Computed values

compound  space group  case  method  result  lab value
Cs$_{2}$MgH$_{4}$  I4/mmm  ε_[100] = -1.6%, uniaxial  DD-RSH-CAM  calculated smallest direct gap 5.449 eV  -
BiInS$_{3}$  P2$_{1}$/m  -  HSE06 hybrid DFT  calculated smallest direct gap 2.320 eV  BiInS3 (Pnma): band gap 1.3 eV (film, 500 nm, optical absorption)
β-cristobalite-type germanium(IV) oxide  I$\bar{4}$2d  -  r2SCAN0  calculated smallest direct gap 7.135 eV  GeO2 (rutile, P42/mnm): band gap 4.68 eV (10 K, optical absorption)
Al$_{4}$NP$_{3}$  Amm2  -  HSE06 hybrid DFT  calculated smallest direct gap 0.474 eV  -
ordered Sn$_{0.25}$Si$_{0.75}$  R3m  biaxially strained by +1.6% in the (0001) plane  QSGW  calculated smallest direct gap 1.006 eV  -
KMgBi  P4/nmm  at 8 GPa  QSGW  calculated smallest direct gap 2.173 eV  KMgBi (P4/nmm) at ambient pressure: band gap 0.02 eV (single crystal, 5.2 K, scanning tunnelling spectroscopy)
BaSr$_{5}$SSe$_{3}$Te$_{2}$  Cm  -2.4% axial strain along [100] at fixed cross-section  GGA-PBEsol  calculated smallest direct gap 1.734 eV  -
ordered ZnGePSb$_{0.5}$As$_{0.5}$  P1  biaxially strained by +2.4% in the (001) plane  HSE06 hybrid DFT  calculated smallest direct gap 0.970 eV; energy relative to the unstrained cell 8.682 meV/atom; mean in-plane stress, positive in tension 2.469 GPa  -
Sr$_{2}$OPo  P4/nmm  +1.5% shear deformation between [001] and [110]  HSE06 hybrid DFT  calculated smallest direct gap 2.627 eV  -
gallium antimonate  P2$_{1}$/c  -  HSE06 hybrid DFT  calculated smallest direct gap 3.096 eV  -
MgAl$_{2}$GeN$_{4}$  I$\bar{4}$2m  -  GW (G₀W₀@HSE06)  calculated smallest direct gap 5.263 eV  -
SnPtS$_{3}$Se  Cm  ε_[001] = +2%, uniaxial  DD-PBE0  calculated smallest direct gap 1.626 eV  -
ZnAsS$_{3}$  C2/m  fixed ZnPS$_{3}$ cell  r2SCAN+D3(BJ)  calculated smallest direct gap 1.977 eV  -
diyttrium dioxide sulfide  C2/c  fixed Bi$_{2}$O$_{2}$S cell  PBE0  calculated smallest direct gap 3.941 eV  -
tetragonal strontium acetylide  -  -  GLLB-SC  calculated smallest direct gap 4.498 eV  -
GeBiTe$_{3}$  R$\bar{3}$  fixed SiBiTe$_{3}$ cell  DD-r2SCANH  calculated smallest direct gap 0.975 eV  -